- VSe2 (R3m): r²SCAN+rVV10 bulk-to-shear modulus ratio 1.70, longitudinal sound velocity v$_{L}$ 3.70 km s⁻¹, v$_{t}$ 2.12 km s⁻¹, v$_{m}$ 2.36 km s⁻¹, Debye temperature 256 K, minimum lattice thermal conductivity 0.59 W m-1 K-1 [experiment: VSe2 (1T, charge density wave state, P-3m1): Debye temperature = 213 K (calorimetric, relaxation calorimetry)]
- BaSrHfO$_{4}$ (I4mm, no. 107): r2SCAN bulk-to-shear modulus ratio 2.06, longitudinal sound velocity v$_{L}$ 5.44 km s⁻¹, v$_{t}$ 2.95 km s⁻¹, v$_{m}$ 3.30 km s⁻¹, Debye temperature 389 K, minimum lattice thermal conductivity 1.0 W m-1 K-1
- Mg$_{4}$IrZn$_{2}$ (R$\bar{3}$m, no. 166): r2SCAN (remark: metallic, and in good metals electrons carry most of the heat) bulk-to-shear modulus ratio 1.61, longitudinal sound velocity v$_{L}$ 4.70 km s⁻¹, v$_{t}$ 2.74 km s⁻¹, v$_{m}$ 3.04 km s⁻¹, Debye temperature 346 K, minimum lattice thermal conductivity 0.83 W m-1 K-1
- monoclinic SrLaMgRuO6 (Pc): r2SCAN bulk-to-shear modulus ratio 1.89, longitudinal sound velocity v$_{L}$ 6.46 km s⁻¹, v$_{t}$ 3.60 km s⁻¹, v$_{m}$ 4.01 km s⁻¹, Debye temperature 518 K, minimum lattice thermal conductivity 1.4 W m-1 K-1
- BaSrMgP$_{2}$ (Cmc2$_{1}$, no. 36): r²SCAN+rVV10 bulk-to-shear modulus ratio 1.65, longitudinal sound velocity v$_{L}$ 4.55 km s⁻¹, v$_{t}$ 2.64 km s⁻¹, v$_{m}$ 2.93 km s⁻¹, Debye temperature 286 K, minimum lattice thermal conductivity 0.59 W m-1 K-1
- Li$_{2}$S$_{2}$O$_{7}$ (Pnma, no. 62): r2SCAN bulk-to-shear modulus ratio 1.79, longitudinal sound velocity v$_{L}$ 5.33 km s⁻¹, v$_{t}$ 3.02 km s⁻¹, v$_{m}$ 3.36 km s⁻¹, Debye temperature 437 K, minimum lattice thermal conductivity 1.2 W m-1 K-1
- Fe$_{5}$Ni$_{6}$Ga (Immm, no. 71): r2SCAN (remark: metallic, and in good metals electrons carry most of the heat) bulk-to-shear modulus ratio 2.32, longitudinal sound velocity v$_{L}$ 5.83 km s⁻¹, v$_{t}$ 3.05 km s⁻¹, v$_{m}$ 3.41 km s⁻¹, Debye temperature 452 K, minimum lattice thermal conductivity 1.3 W m-1 K-1
- MgIBr (C2/m, no. 12): r²SCAN+rVV10 bulk-to-shear modulus ratio 1.88, longitudinal sound velocity v$_{L}$ 2.79 km s⁻¹, v$_{t}$ 1.56 km s⁻¹, v$_{m}$ 1.73 km s⁻¹, Debye temperature 165 K, minimum lattice thermal conductivity 0.34 W m-1 K-1